Simulation summary

formula  space group  case  functional  result  experiment
monoclinic Ag2PdO2  C2/m, no. 12  Li_Pd, 1-in-7 replacement  PBE  unit-cell parameter a 5.437 Å; lattice constant b 10.22 Å; lattice constant c 3.036 Å; average of the 4 shortest interatomic distances from the doping site 2.076 Å; change in cell volume per atom -1.581 %  -
rhombohedral La2CoNi  R3m, no. 160  -  PBE  unit-cell parameter a 4.036 Å; lattice constant c 22.11 Å; crystal density 6.315 g/cc; average distance from each atom to its closest neighbor 2.666 Å; shortest interatomic distance d_min 2.330 Å  -
Ba3AlAs3  Cmce  Sr substituting for Ba (7-fold site), 1 in 12  PBEsol  unit-cell parameter a 19.67 Å; lattice constant b 6.795 Å; lattice constant c 13.17 Å; average of the 7 shortest interatomic distances from the doping site 3.351 Å; change in cell volume per atom -0.906 %  -
orthorhombic WIr3O8  Immm, no. 71  Ta_Ir (site 1 of 2), 1-in-6 replacement  PBE  unit-cell parameter a 6.255 Å; lattice constant b 6.534 Å; lattice constant c 6.638 Å; average of the 6 shortest interatomic distances from the doping site 2.017 Å; change in cell volume per atom 1.326 %  -
trigonal ordered W0.5Mo0.5SSe  P3m1, no. 156  -  PBE+D3(BJ)  unit-cell parameter a 3.214 Å; lattice constant c 12.45 Å  -
MgS  P63mc  Ag substituting for Mg (site 1 of 2), 1 in 16  r²SCAN  unit-cell parameter a 4.008 Å; lattice constant c 13.08 Å; average of the 4 shortest interatomic distances from the doping site 2.525 Å; change in cell volume per atom 0.300 %  -
Hf3S5Se  -  2D sheet  r²SCAN  unit-cell parameter a 6.337 Å; z_max − z_min of the atomic positions 3.026 Å  -
tetragonal MgPb3O4  P4mm, no. 99  -  rev-vdW-DF2  unit-cell parameter a 4.016 Å; lattice constant c 9.286 Å  -
massicot (lead monoxide)  -  -  r²SCAN+D3(BJ)  unit-cell parameter a 5.938 Å; lattice constant b 5.530 Å; lattice constant c 4.722 Å; crystal density 9.562 g/cc; average distance from each atom to its closest neighbor 2.233 Å; mean spacing of neighbouring layers 5.938 Å  a = 5.489, b = 5.891, c = 4.775 Å (diffraction, on the paper's own axes), density 9.63 g/cm³ (yellow, orthorhombic (massicot), 303 K)
trigonal ordered W0.5Mo0.5S1.25Se0.75  P3m1, no. 156  I_Se (site 2 of 3), 11.1% I substitution  PBE+D3(BJ)  unit-cell parameter a 3.202 Å; lattice constant c 24.81 Å; average of the 3 shortest interatomic distances from the doping site 2.779 Å; change in cell volume per atom 0.953 %  -
rhombohedral AuGaSeTe  R3m, no. 160  -  PBEsol  unit-cell parameter a 4.308 Å; lattice constant c 20.39 Å; crystal density 7.194 g/cc; average distance from each atom to its closest neighbor 2.508 Å; shortest interatomic distance d_min 2.389 Å  -
rhombohedral Ti2Si3C5  R3m, no. 160  In_Ti (site 2 of 2), 16.7% In substitution  PBEsol  unit-cell parameter a 3.162 Å; lattice constant c 39.89 Å; average of the 4 shortest interatomic distances from the doping site 2.201 Å; change in cell volume per atom 1.504 %  -
rhombohedral Sc3AlO6  R3, no. 146  -  PBE  unit-cell parameter a 5.229 Å; lattice constant c 13.96 Å; crystal density 3.887 g/cc; average distance from each atom to its closest neighbor 1.989 Å; mean Sc–neighbor distance (6 nearest neighbors) 2.137 Å  -
tetragonal LiAgF2  I-42d, no. 122  -  PBE  unit-cell parameter a 5.189 Å; lattice constant c 8.217 Å  -
orthorhombic TiAl2  Cmmm, no. 65  -  LDA  unit-cell parameter a 3.863 Å; lattice constant b 11.95 Å; lattice constant c 3.928 Å; crystal density 3.731 g/cc; average distance from each atom to its closest neighbor 2.683 Å; shortest interatomic distance d_min 2.668 Å  a = 3.959, b = 12.094 Å (diffraction, on the paper's own axes); TiAl2 (I41/amd): density 3.512 g/cm³ (X-ray density)
orthorhombic GaAlNP  Pmm2, no. 25  Si_Ga, 1-in-8 replacement  r²SCAN  unit-cell parameter a 3.477 Å; lattice constant b 3.548 Å; lattice constant c 4.876 Å; average of the 4 shortest interatomic distances from the doping site 2.012 Å; change in cell volume per atom -0.600 %  -
monoclinic Pt3NiSi4  P21/m, no. 11  -  r²SCAN  unit-cell parameter a 5.481 Å; lattice constant b 3.533 Å; lattice constant c 11.81 Å; crystal density 10.98 g/cc; average distance from each atom to its closest neighbor 2.363 Å; β (conventional cell) 90.22 °  -
gallium(II) selenide (GaSe)  -  2D sheet  PBEsol  unit-cell parameter a 3.752 Å; z_max − z_min of the atomic positions 4.810 Å  -
tetragonal Rb3NbO8  I-42m, no. 121  -  r²SCAN  unit-cell parameter a 7.100 Å; lattice constant c 7.962 Å  a = 7.061, c = 8.063 Å (single crystal, single-crystal X-ray diffraction)
Ru3IrNi2Al6  P4mm  Cu substituting for Ni (site 2 of 2), 1 in 4  PBEsol  unit-cell parameter a 4.168 Å; lattice constant c 8.907 Å; average of the 8 shortest interatomic distances from the doping site 2.593 Å; change in cell volume per atom 0.706 %  -
trigonal TaNb4CN4  P3m1, no. 156  -  PBE  unit-cell parameter a 2.978 Å; lattice constant c 14.40 Å  -
trigonal Ga3N2As  P3m1, no. 156  -  r²SCAN  unit-cell parameter a 3.435 Å; lattice constant c 8.672 Å  -
monoclinic ordered Mg0.5Zn0.5O  Cm, no. 8  Ni_Zn (site 1 of 4), 25% Ni substitution  r²SCAN  unit-cell parameter a 21.16 Å; lattice constant b 3.305 Å; lattice constant c 5.593 Å; average of the 4 shortest interatomic distances from the doping site 1.969 Å; change in cell volume per atom -0.294 %  -
orthorhombic ordered TiW0.5Mo0.5Si2  Pmm2, no. 25  Sc_Ti (next to 4 Mo, 6 Si and 2 Ti), 1-in-8 replacement  PBEsol  unit-cell parameter a 3.062 Å; lattice constant b 8.037 Å; lattice constant c 4.701 Å; average of the 12 shortest interatomic distances from the doping site 2.793 Å; change in cell volume per atom 0.969 %  -
rhombohedral BiRuO3  R3c, no. 161  Mg_Bi, 1-in-6 replacement  PBE  unit-cell parameter a 5.670 Å; lattice constant c 13.22 Å; average of the 6 shortest interatomic distances from the doping site 2.214 Å; change in cell volume per atom -0.691 %  -
TaMoN2  P-3m1  V substituting for Mo (site 1 of 2), 1 in 8  PBE  unit-cell parameter a 5.781 Å; lattice constant c 5.756 Å; average of the 6 shortest interatomic distances from the doping site 2.164 Å; change in cell volume per atom -0.686 %  -
FeSi-type PtAl  -  -  r²SCAN  unit-cell parameter a 4.878 Å; crystal density 12.71 g/cc; average distance from each atom to its closest neighbor 2.604 Å; shortest interatomic distance d_min 2.604 Å  a = 4.85 Å (cubic), density 12.8 g/cm³ (X-ray)
WMo3Se2Te6  Pm  Bi substituting for Te (site 5 of 6), 8.33% Bi  r²SCAN+rVV10  unit-cell parameter a 6.028 Å; lattice constant b 3.479 Å; lattice constant c 14.02 Å; average of the 3 shortest interatomic distances from the doping site 2.870 Å; change in cell volume per atom -0.241 %  -
rhombohedral Zr2CN  R-3m, no. 166  O_C, 1-in-7 replacement  PBEsol  unit-cell parameter a 3.259 Å; lattice constant c 15.96 Å; average of the 6 shortest interatomic distances from the doping site 2.363 Å; change in cell volume per atom -0.526 %  -
hexagonal PdNiSi  P-62m, no. 189  Pt_Pd, 16.7% Pt substitution  LDA  unit-cell parameter a 6.032 Å; lattice constant c 3.431 Å; average of the 11 shortest interatomic distances from the doping site 2.616 Å; change in cell volume per atom 0.282 %  -
Na3CuO2  R-3c  Co substituting for Cu, 1 in 4  PBE  unit-cell parameter a 6.833 Å; lattice constant c 13.64 Å; average of the 2 shortest interatomic distances from the doping site 1.756 Å; change in cell volume per atom 0.889 %  -
trigonal SnGe2SeTe2  P3m1, no. 156  Sb_Se, 1-in-4 replacement  PBEsol  unit-cell parameter a 4.166 Å; lattice constant c 10.50 Å; average of the 6 shortest interatomic distances from the doping site 2.936 Å; change in cell volume per atom -0.115 %  -